We ran PET-MAD-S 1.6 (machine-learned potential) on a neutral vacancy on the Mg sublattice in Sr<sub>5</sub>MgZn<sub>2</sub> (space group Fmmm) (relative to the pure elements, supercell of 32 atoms) and found that its formation energy is 0.51 eV.

When an O atom occupying a N lattice site in HfZrN (space group P3m1) (1 out of 9) is calculated with HSE, the electronic density of states near the Fermi level (within about 0.4 eV) is 0.515 states/eV per atom.

We ran r²SCAN on CaScB4 (space group P6/mmm) and found that its mean atomic volume is 11.1 Å3/atom.

We ran r²SCAN on a Ga atom occupying a Pb lattice site in CaPb<sub>4</sub>S<sub>5</sub> (space group I4/m) (1 out of 12) and found that its a-axis lattice constant is 9.349 Å, its unit-cell parameter c is 5.870 Å, its doped-site bond distance d<sub>avg</sub>, averaged over the 6 nearest neighbours is 2.841 Å and its ΔV/V (per-atom volumes) is -1.512 %.

We ran GGA-PBEsol on a thin film exposing the (110) face of PdSn (t ≈ 10 Å, outermost Sn atoms replaced with Ge) and found that its calculated electronic band gap is 0.00 eV.

When the (110) facet of Y<sub>2</sub>RuCo (space group Fm-3m) (9.4 Å thick) is calculated with HSE12s, the calculated electronic band gap is 0.00 eV.

When AlInSe<sub>5</sub> (space group Cc) is calculated with Hartree-Fock (remark: doubtful: it includes the strain energy of another functional's geometry), the excess enthalpy over a mechanical mixture of Cc In<sub>2</sub>Se<sub>5</sub> and Cc Al<sub>2</sub>Se<sub>5</sub> is 16.17 meV atom⁻¹.

When Fe substituting for Co (8-fold site) in Co5Si3 (space group P63/mcm) (1 in 20) is calculated with r2SCAN+rVV10 (remark: doubtful: the cells may be in different spin or electronic states, so their differences needn't come from the stated change), the electronic density of states near the Fermi level (within about 0.4 eV) is 0.523 states/eV per atom, the spin polarization ratio near the Fermi energy is -45.89 %, the total magnetic moment per cell is 20.26 μ_B and the highest spin moment of any atom is 1.649 μ_B.

When LuGaB<sub>2</sub>O<sub>5</sub>N (space group P1) (close dopant pair) is calculated with GGA-PBEsol, the total magnetic moment per cell is 2 μ_B, the highest spin moment of any atom is 0.528 μ_B and the pair interaction energy (negative = attractive) is -0.236 eV.

When the (100) surface of SrMgZnGe2 (space group I-4m2) (8.8 Å film) is calculated with HSE, the calculated electronic band gap is 0.00 eV.

We ran r2SCAN+SOC on the (001) facet of β-Mn-type Mo<sub>3</sub>Al<sub>2</sub>C (3.4 Å thick) and found that its electronic density of states near the Fermi level (within about 0.2 eV) is 0.758 states/eV per atom.

When a Zr atom occupying a La lattice site in La<sub>2</sub>HfO<sub>5</sub> (space group Cmcm) (1 out of 8) is calculated with rVV10, the total magnetic moment per cell is 0.937 μ_B and the highest spin moment of any atom is 0.055 μ_B.

We ran LDA on Ag<sub>6</sub>GeSO<sub>8</sub> (space group I4<sub>1</sub>/amd) (remark: doubtful: it includes the strain energy of another functional's geometry) and found that its E<sub>f</sub> is -0.88 eV atom⁻¹.

When MgTl<sub>2</sub>SiTe<sub>4</sub> (space group I-42m) is calculated with HSE, the calculated minimum direct energy gap is 1.154 eV and the direction-averaged hole mass m<sub>h</sub> (harmonic mean) is 0.504 m_e.

When trigonal BaSi<sub>2</sub> is calculated with LDA, the mean atomic volume is 24.3 Å3/atom. In the lab, it shows a volume of 25.20 Å³/atom (diffraction).

When MnBiS<sub>2</sub>Cl (space group Pnma) is calculated with HSE (remark: not the ground state), the calculated largest gap near E<sub>F</sub> is 2.340 eV, the calculated energy gap between occupied and unoccupied states is 2.340 eV and the highest spin moment of any atom is 4.543 μ_B.

When the (100) surface of BaVAs2O8 (space group C2/m) (4.1 Å film) is calculated with HSE, the ionisation energy is 7.25 eV.

We ran GGA-PBEsol on Ag<sub>8</sub>Au<sub>2</sub>Sn<sub>2</sub>Bi<sub>3</sub>Sb (space group Fmm2) and found that its E<sub>f</sub> is 0.06 eV atom⁻¹.

When the (11-20) facet of Li<sub>2</sub>BaCaP<sub>2</sub> (space group P-3m1) (8.8 Å thick) is calculated with HSE, the γ<sub>surf</sub> is 0.70 J/m².

We ran HISS on In<sub>4</sub>P<sub>2</sub>AsSb (space group P3m1) and found that its calculated energy gap between occupied and unoccupied states is 0.189 eV.

When a thin film exposing the (100) face of NbNiAs (t ≈ 9 Å, outermost As atoms replaced with P) is calculated with GGA-PBEsol, the E<sub>vac</sub> − E<sub>F</sub> is 4.90 eV.

When TaN (space group I41md) is calculated with PET-MAD-S 1.6 (machine-learned potential), the E<sub>f</sub> is -1.31 eV atom⁻¹. When TaN (phase not stated) is measured, the formation enthalpy is -252.3 kJ/mol, or -1.307 eV/atom (298 K).

We ran rSCAN on a two-dimensional crystal of SnZnSSe (space group R3m) (1 monolayer) (remark: doubtful) and found that its electron affinity (EA) is 3.92 eV.

When Li substituting for Pd in PdCu2Sn2 (space group P-6m2) (1 in 6) is calculated with HSE (remark: doubtful: it includes the strain energy of another functional's geometry), the substitution energy E<sub>sub</sub> is 0.98 eV.

We ran vdW-DF2 on Fe<sub>2</sub>PtNi (space group I-4m2) and found that its magnetic moment is 1.64 μB per atom.

We ran SG4 on Ta<sub>5</sub>W<sub>4</sub>Pt (space group P4/mmm) and found that its electronic density of states near the Fermi level (within about 0.2 eV) is 0.709 states/eV per atom.

When the (010) facet of NbCoP (space group Pnma) (5.4 Å thick) is calculated with mBEEF (remark: doubtful: it includes the strain energy of another functional's geometry), the γ<sub>surf</sub> is 2.55 J/m².

We ran r²SCAN on a neutral vacancy on the Cd sublattice (site 4 of 5) in Cd<sub>5</sub>ZnTe<sub>6</sub> (space group Pm) (24-site supercell) and found that its average outward movement of the atoms coordinating the defect site is -0.184 Å and its maximum atomic displacement in the host lattice is 0.225 Å.

We ran r2SCAN+rVV10 on a neutral vacancy on the As sublattice (site 2 of 6) in In<sub>4</sub>Al<sub>3</sub>As<sub>6</sub>Sb (space group Cm) (42-site supercell) (remark: doubtful: the moment doesn't fit the electron count, so bands are partly filled on this k-mesh) and found that its total magnetic moment per cell is 0.877 μ_B and its highest spin moment of any atom is 0.086 μ_B.

When the (100) facet of Pd<sub>5</sub>Ag<sub>7</sub> (space group C2/m) (12.9 Å thick) is calculated with EAM (force field), the γ<sub>surf</sub> is 1.27 J/m².

When Mg<sub>2</sub>InPN<sub>4</sub> (space group Pmn2<sub>1</sub>) is calculated with GGA-PBEsol, the orientationally averaged electronic relative permittivity ε<sub>r</sub>,∞ is 5.061 and the long-wavelength refractive index n<sub>∞</sub> averaged over polarisation directions is 2.250.

We ran mBEEF on W substituting for Si in ZrSiO4 (space group I41/amd) (1 in 6) and found that its total magnetic moment per cell is 2 μ_B and its highest spin moment of any atom is 1.332 μ_B.